PBEsol gives GaAlO3 [Cm] (+0.75% biaxial strain in the (100) plane) an average volume per atom of 10.1 A^3/atom.
PBE gives Sr10As5ClBr4 [R-3m, rhombohedral] an average volume per atom of 34.1 A^3/atom.
PBEsol predicts that Pb2TiTaO6 [P4/mmm, tetragonal] (+0.8% [110] uniaxial strain) has an average volume per atom of 12.7 A^3/atom.
PBE gives BaCaHf2O6 [P4/mmm, tetragonal] (remark: doubtful) an average volume per atom of 14.3 A^3/atom.
PBEsol gives Heusler FeCo2Ge [Fm-3m] an average volume per atom of 11.3 A^3/atom.
PBE predicts that η-carbide Ti3NiAl2C has an average volume per atom of 13.4 A^3/atom.
MACE-MPA-0 (machine-learned potential) predicts that LaLuSc2O6 [I-42m, tetragonal] has an average volume per atom of 12.8 A^3/atom.
PBEsol predicts that HfZr4AlN6 [Pm, monoclinic] has an average volume per atom of 11.2 A^3/atom.
r2SCAN+rVV10 predicts that rock-salt yttrium monobismuthide [Fm-3m, cubic] has an average volume per atom of 31.2 A^3/atom.
PET-MAD-S 1.6 (machine-learned potential) predicts that GeSi3 [Fmm2, orthorhombic] has an average volume per atom of 21.9 A^3/atom.
SevenNet-l3i5+D3(BJ) (machine-learned potential) gives AuAsP2Se7 [C2, monoclinic] an average volume per atom of 24.7 A^3/atom.
PET-OMAD-S (machine-learned potential) predicts that Ta5Nb [Pmm2, orthorhombic] has an average volume per atom of 18.0 A^3/atom.
LDA predicts that CuPt-ordered InGaP2 [R3m, rhombohedral] has an average volume per atom of 22.3 A^3/atom.
LDA predicts that TaSbS5 [Pm, monoclinic] (at 12 GPa) has an average volume per atom of 18.3 A^3/atom.
PBEsol gives L12 Pd3Sn [Pm-3m] an average volume per atom of 15.7 A^3/atom. When it is measured, the volume is 15.71 Å³/atom (diffraction).
GFN1-xTB (tight binding) gives NbMoSSe3 [P3m1, trigonal] (remark: doubtful: it relaxed to a cell whose proportions differ from the given one's by over 8%) an average volume per atom of 18.2 A^3/atom.
PBEsol predicts that SnSi [Pmma, orthorhombic] has an average volume per atom of 26.6 A^3/atom.
PBE+D3(BJ) gives moncheite (platinum ditelluride) an average volume per atom of 24.1 A^3/atom. As measured, PtTe2 (P-3m1) has a volume of 24.43 Å³/atom (diffraction).
PET-OMat-S (machine-learned potential) predicts that Ta3Nb2C5 [C2/m, monoclinic] ((001)-plane biaxial strain: +1.2%) has an average volume per atom of 11.5 A^3/atom.
LDA predicts that CuSnO2 [P4/nmm] has an average volume per atom of 13.3 A^3/atom.
PBEsol gives LiMoSO [R3m, rhombohedral] (at 10 GPa) an average volume per atom of 10.8 A^3/atom.
PBEsol predicts that RuVO4 [Cmmm, orthorhombic] ((001)-plane biaxial strain: -1.5%) has an average volume per atom of 9.8 A^3/atom.
PBE gives CsCl-type thallium monobromide an average volume per atom of 33.3 A^3/atom. Measurements on it find a volume of 31.52 Å³/atom (diffraction).
PBEsol gives TaFeAl10 [P312] an average volume per atom of 15.1 A^3/atom.
r2SCAN gives MgZn4O5 [I-4m2] (at 7.5 GPa) an average volume per atom of 11.3 A^3/atom.
PBEsol gives Ga4AlNP4 [R3m] an average volume per atom of 18.1 A^3/atom.
PBEsol predicts that HfTi4N5 [I4/m, tetragonal] ((100)-plane biaxial strain: -4.5%) has an average volume per atom of 9.2 A^3/atom.
PBE predicts that Nb5C2N3 [Immm, orthorhombic] has an average volume per atom of 11.0 A^3/atom.
r2SCAN gives ferrous telluride [P6_3/mmc, hexagonal] an average volume per atom of 20.0 A^3/atom. As measured, it has a volume of 17.67 Å³/atom (diffraction).
LDA gives Zr3CN [R3c, rhombohedral] ((0001)-plane biaxial strain: +3.6%) an average volume per atom of 15.1 A^3/atom.
PBE+U predicts that LiAgMnF6 [P-3, trigonal] has an average volume per atom of 13.2 A^3/atom.
PET-OMat-S (machine-learned potential) predicts that WGeSi [Cm] has an average volume per atom of 14.5 A^3/atom.